## HoPtSi (Pnma)
DFT (PBEsol) results
electron-phonon resistivity at 300 K: 34.5 μΩ·cm

## HgTl5Te2 (I4/mcm)
DFT (r2SCAN) results
atomic volume: 32.7 Å3/atom

## Bi3CuNd5 (No. 193)
r²SCAN, for the best-conducting or the mean polarisation results
remark: above a zero of ε1 at 1.36 eV that is too damped to count
energy of the first plasmon for the polarisation of highest conductivity or averaged over polarisations: 13.59 eV

## orthorhombic inverse perovskite Ca3SiO (No. 62)
DFT (r2SCAN) results
calculated bandgap energy: 0.33 eV
experimental value: band gap 0.87 eV (powder, diffuse reflectance)

## In3AsS2 (No. 71)
r²SCAN+rVV10 results
shear modulus: 33 GPa
modulus of elasticity in tension: 86 GPa

## wurtzite-derived Zn2PN3
DFT (r2SCAN) results
density: 5.39 g cm⁻³
energy relative to the most stable decomposition products: -202 meV per atom
energy of cohesion: 3.98 eV per atom

## HfSc (No. 187), (10-13) surface
DFT (r2SCAN) results
specific surface energy: 1.71 J m-2

## Ge4TeSe3 (No. 31)
r²SCAN+rVV10 results
density: 5.62 g cm⁻³
energy relative to the most stable decomposition products: 69 meV per atom
energy of cohesion: 3.49 eV per atom

## Co7Fe9 (No. 221)
r²SCAN, quasi-harmonic to first order results
direction-averaged linear expansion coefficient αL(300 K) computed with the r2SCAN functional: 8.42 ppm/°C
average linear thermal expansion coefficient from 300 to 1000 K calculated with r2SCAN: 9.0 ppm/°C
average Grüneisen parameter at 300 K (r2SCAN): 1.55
isochoric temperature derivative of pressure at 300 K from r2SCAN: 5.05 MPa/K

## Mo4Hf9B (No. 194)
r²SCAN+rVV10 results
bulk elastic modulus: 153 GPa

## PrGeSi (No. 74)
r²SCAN, from the optical spectrum results
Drude plasma frequency: 5.11 eV

## Ir2Fe (No. 71)
DFT (PBEsol) results
mean spin polarisation of the phonon-limited current: 19 %
maximum spin polarization of the phonon-limited current over all directions: 29 %
unsigned mean current spin polarisation with phonon scattering alone: 19 %
lowest principal resistivity ρ_min at 300 K (phonon scattering only): 11.54 μΩ·cm

## Sb2OSe2 (C2/m)
hybrid DFT (HSE06) results
calculated Eg^dir: 1.53 eV

## Ti3H4 (No. 227)
DFT (r2SCAN) results
density: 3.96 g cm⁻³
energy relative to the most stable decomposition products: 38 meV per atom
energy of cohesion: 3.78 eV per atom
density of states at the Fermi level: 0.04 per eV per atom

## CuSc3 (No. 62), (100) surface
DFT (r2SCAN) results
WF: 2.62 eV

## vanadium aluminium carbide MAX phase (No. 194)
DFT (r2SCAN) results
atomic volume: 11.9 Å3/atom